Computed values

ordered AlAs0.75Sb0.25 (No. 25) ((100)-plane biaxial strain: -0.8%) was studied in PET-MAD-S 1.6 (machine-learned potential), where its energy relative to the unstrained structure equals 1.245 meV per atom and its mean biaxial stress (tension positive) equals -1.045 GPa.
Within DFT-PBEsol, Al3P2As (No. 156) (-0.75% [0001] uniaxial strain) (remark: without LO-TO splitting) is found to have a highest optical phonon frequency at Γ of 437 cm^-1.
Within HSE06@PBE, YGaAlN3 (No. 44) is found to have a calculated min. direct gap of 2.663 eV.
Within DFT-PBEsol, Na3As-type Li3P is found to have a volume per atom of 14.3 A^3/atom. In the lab, it shows a volume of 14.63 Å³/atom (167 K, diffraction).
KSrHfBiO6 (No. 216) ((001)-plane biaxial strain: +2.25%) was studied in DFT-PBEsol, where its density equals 6.924 g/cm³, its average nearest-neighbor distance equals 2.246 Å, its smallest first-neighbour distance of bismuth equals 2.059 Å, its maximum distance from Bi to its first-shell neighbors equals 2.126 Å and its perpendicular strain ε⊥ along the (001) normal equals -0.834 %.
thiospinel ZnCo2S4 (+1% [001] uniaxial strain) was studied in PET-MAD-S 1.6+D3(BJ) (machine-learned potential), where its energy relative to the unstrained structure equals 0.609 meV per atom and its uniaxial normal stress (compression negative) equals 1.276 GPa.
MnFe2 (No. 164) was studied in DFT-PBE (remark: doubtful: the pseudopotential, basis or grid may have caused an error), where its min. optical phonon freq. at Γ (imag. as negative) equals 130.2 cm^-1.
K2WCl6 (No. 225) ((001)-plane biaxial strain: +1%) was studied in DFT-PBE, where its volume per atom equals 28.0 A^3/atom.
Within DFT-PBEsol, Cs2TlNiF6 (No. 225) (at 10 GPa) is found to have a magnetic moment of 0.10 Bohr magnetons per atom.
1T-PtSe2 (No. 164) (at 2 GPa) was studied in PBE+D3(BJ) (remark: without LO-TO splitting), where its highest optical phonon frequency at Γ equals 219 cm^-1.
CoNiGe2 (No. 31) was studied in DFT (r2SCAN), where its density of electronic states g(E) within roughly 0.2 eV on either side of the Fermi level equals 0.320 states/eV per atom.
Within DFT (r2SCAN), Ti3C2Ge (No. 194) is found to have a heat of formation of -0.99 eV/atom.
Within DFT-PBEsol, SnSi2O6 (No. 21) (remark: doubtful) is found to have a harmonic mean of the directional hole effective masses of 2.023 mₑ.
Within HSEsol, Ba3SrSn4O12 (No. 25) (+2.4% [100] uniaxial strain) is found to have a calculated energy band gap of 2.62 eV.
ordered Sn2.5Ge0.5C2 (No. 160) (at 10 GPa) was studied in DFT-PBEsol, where its a equals 3.524 Å, its c equals 46.08 Å, its density equals 7.179 g/cm³, its average nearest-neighbor distance equals 2.178 Å, its smallest first-neighbour distance of germanium equals 2.519 Å and its maximum distance from Ge to its first-shell neighbors equals 2.554 Å.
TaNbW2As8 (No. 8) was studied in PET-MAD-S 1.6 (machine-learned potential), where its G_VRH equals 77.31 GPa, its E_VRH equals 191.1 GPa, its Hill-averaged Poisson ratio equals 0.236, its polycrystalline longitudinal elastic wave velocity vl equals 4.805 km/s, its S-wave velocity of the polycrystalline material equals 2.824 km/s and its Debye temperature (elastic) equals 357.5 K.
Within DFT (r2SCAN), MnGaSe2I (No. 10) is found to have an a of 4.633 Å, a lattice parameter b of 3.731 Å, a c of 8.036 Å, a density of 4.981 g/cm³, an average nearest-neighbor distance of 2.610 Å and a β (conventional cell) of 100.5 °.
Within Stillinger-Weber (force field), wurtzite CdTe (P63mc) (-3% biaxial strain in the (0001) plane) is found to have an energy relative to the unstrained structure of 11.66 meV per atom and a mean biaxial stress (tension positive) of -1.871 GPa.
RuNbO4 (No. 65) ((100)-plane biaxial strain: +0.8%) was studied in DFT-PBE, where its a equals 6.666 Å, its lattice parameter b equals 6.785 Å, its c equals 3.071 Å, its density equals 6.169 g/cm³, its average nearest-neighbor distance equals 2.016 Å and its smallest first-neighbour distance of oxygen equals 2.004 Å.
Within DFT-PBEsol, ordered Sn1.5Ge0.5C (No. 156) (at 8 GPa) is found to have a volume per atom of 17.8 A^3/atom.
SnHfO4 (No. 113) (-1.5% [110] uniaxial strain) was studied in DFT (r2SCAN), where its harmonic mean of the directional hole effective masses equals 1.700 mₑ, its energy relative to the unstrained structure equals 3.598 meV per atom and its uniaxial normal stress (compression negative) equals -5.955 GPa.
Within GW (G0W0@PBEsol), Si2N2O (Cmc21) (+2.4% biaxial strain in the (001) plane, other dimensions held) is found to have a calculated min. direct gap of 6.673 eV.
Within DFT-PBE, Au2PbP2 (No. 63) ((010)-plane biaxial strain: -1.5%) is found to have an a of 3.267 Å, a lattice parameter b of 11.62 Å, a c of 11.16 Å, a density of 10.39 g/cm³, an average nearest-neighbor distance of 2.412 Å and a smallest first-neighbour distance of phosphorus of 2.213 Å. In experiments on Au2PbP2 (Cmcm), a = 3.236, b = 11.371, c = 11.218 Å (diffraction, on the paper's own axes).
Within DFT-PBE, Pt is found to have a density of electronic states g(E) within roughly 0.2 eV on either side of the Fermi level of 1.809 states/eV per atom, a mean magnitude of the group velocity on the Fermi surface of 4.262 10⁵ m/s, a G_VRH of 64.02 GPa, an E_VRH of 177.3 GPa, a c11 of 324.2 GPa and a c12 of 223.7 GPa. Experiment gives Pt (Fm-3m) a shear modulus of 61 GPa (polycrystal, 291 K, pure, cast), a Young's modulus of 168 GPa (293 K), a C11 of 358 GPa (extrapolated to 0 K) and a C12 of 250.7 GPa (single crystal, 300 K).
Within DFT-PBEsol, FeCoNi (Imm2) (-1% uniaxial strain along [100]) is found to have a volume per atom of 10.6 A^3/atom.
Pb3Ge2Se5 (No. 166) was studied in DFT-PBEsol, where its density equals 7.563 g/cm³, its average nearest-neighbor distance equals 2.905 Å, its a equals 4.146 Å, its c equals 51.40 Å and its average Se-site bond length (6 nearest neighbors) equals 2.947 Å.
ordered In0.2Al0.8P (No. 160) (-0.5% [0001] uniaxial strain) was studied in DFT-PBE, where its calculated min. direct gap equals 2.016 eV.
Within DFT-PBEsol, rocksalt GeS is found to have a B0 of 72 GPa. As measured, GeS (alpha-SnS type, Pnma) has a bulk modulus of 40.7 GPa.
ordered W0.75Mo0.25O3 (No. 107) (at 6 GPa) was studied in DFT-PBEsol (remark: doubtful), where its average electron effective mass equals 0.23 mₑ.
MgZnW2O8 (No. 3) was studied in PBE0, where its calculated min. direct gap equals 5.338 eV.
Within DFT-PBE, CrMnS4 (No. 65) (remark: not the ground state) is found to have a magnetic moment of 0.83 Bohr magnetons per atom.
LaLuAl2O6 (I-42m) was studied in DFT-PBE, where its average electron effective mass equals 0.75 mₑ.